According to rev-vdW-DF2, orthorhombic B₃N₂P (Fmm2, no. 42) (remark: doubtful: the gap is so narrow that the bands may be inverted) has a hole effective mass (harmonic mean over directions) of 0.459 m_e.

According to DFT (PBEsol), triclinic BaSbH (P1, no. 1) (+1.5% biaxial strain parallel to (010)) has a d_max from Sb to its first coordination shell of 2.942 angstrom and a lattice strain Δd/d0 of the (010) planes of -1.215 %.

At the DFT (PBEsol) level, monoclinic Cd₆S₂SeTe₃ (Cm, no. 8) (-2% biaxial strain parallel to (001)) shows a calculated minimum direct energy gap of 0.241 eV.

At the HSE06 hybrid DFT level, trigonal cadmium nitride (P3̄m1, no. 164) shows a calculated bandgap energy of 0.00 eV.

According to DFT (PBEsol), tetragonal CrTaF₆ (I4/mmm, no. 139) (remark: doubtful) has a total magnetic moment per atom of 0.57 Bohr magnetons per atom.

At the r2SCAN meta-GGA level, monoclinic Ir₄Mn (C2/m, no. 12) (pressurized to 2 GPa) shows a total magnetic moment per atom of 0.00 Bohr magnetons per atom.

According to SOGGA, rhombohedral Ti₅C₄O (R3̄m, no. 166) has a formation enthalpy of -1.28 eV per atom.

At the r2SCAN meta-GGA level, tetragonal LaCoZn₆ (P4/mmm, no. 123) (remark: not the ground state) shows a formation enthalpy of -0.13 eV per atom.

At the r2SCAN meta-GGA level, hexagonal ZrVSi (P6̄2m, no. 189) shows a mass per unit volume of 5.667 g cm⁻³, an average nearest-neighbour interatomic distance of 2.628 angstrom, a cell parameter a of 6.981 angstrom, a c-axis lattice parameter of 3.546 angstrom and an average distance from the V site to its 12 nearest neighbors of 2.880 angstrom.

At the HSE06 hybrid DFT level, orthorhombic Ca₄PbBi₂O₂ (Pmm2, no. 25) shows a calculated minimum direct energy gap of 1.501 eV.

At the DFT (PBEsol) level, rhombohedral Pd₂AuBi₄ (R3̄m, no. 166) shows an average volume per atom of 24.4 Å³/atom.

According to r2SCAN meta-GGA, TaPtSSe3 (P3m1) has an average DOS within approximately ±0.2 eV of the Fermi level of 0.362 states/eV per atom.

According to HSE06 hybrid DFT, Pt2Al3 (P-3m1) (-2% uniaxial strain along [11-20]) has an average DOS within approximately ±0.2 eV of the Fermi level of 0.146 states/eV per atom.

According to HSE06+D3, orthorhombic AlSeCl (Pmmn, no. 59) (pressurized to 1 GPa) has a d_max from Cl to its first coordination shell of 2.349 angstrom and a volume strain εV of -4.240 %.

According to Stillinger-Weber (force field), trigonal Cd₃Hg₂ZnS₆ (P3m1, no. 156) has a C44 of 30.07 GPa, a Poisson's ratio νH in the Hill approximation of 0.290, a polycrystalline P-wave velocity of 4.491 km/s, an aggregate shear-wave velocity VS of 2.444 km/s and a Debye temperature (elastic) of 281.4 K.

At the rev-vdW-DF2 level, rhombohedral lead metastannate (R3̄c, no. 167) shows an average volume per atom of 13.8 Å³/atom. In experiments on PbSnO3 (Fd-3m), the volume is 15.39 Å³/atom (diffraction).